Calculated properties

ordered Mg₀.₅Hg₀.₅Te in No. 122 / HSE06 hybrid DFT / theoretical energy gap 1.63 eV
GaZnAgTe₃ in No. 20 / HSE06 hybrid DFT / theoretical energy gap 1.39 eV
Na₄B₂O₅ in No. 15 / HSE06 hybrid DFT / theoretical energy gap 5.67 eV
Al₂ZnSe₂S₂ in No. 5 / HSE06 hybrid DFT / theoretical energy gap 3.50 eV
CuP2 in P21/c / r2SCAN meta-GGA / theoretical energy gap 1.00 eV; vs measured: band gap = 1.51 eV (optical absorption edge at room temperature)
MnBiCa₂O₆ in No. 2 / HSE06 hybrid DFT / theoretical energy gap 1.94 eV
T2-Al₂MgC₂ / HSE06 hybrid DFT / theoretical energy gap 2.50 eV
NbBO4 in I41/amd / G0W0 with spin-orbit coupling / theoretical energy gap 4.35 eV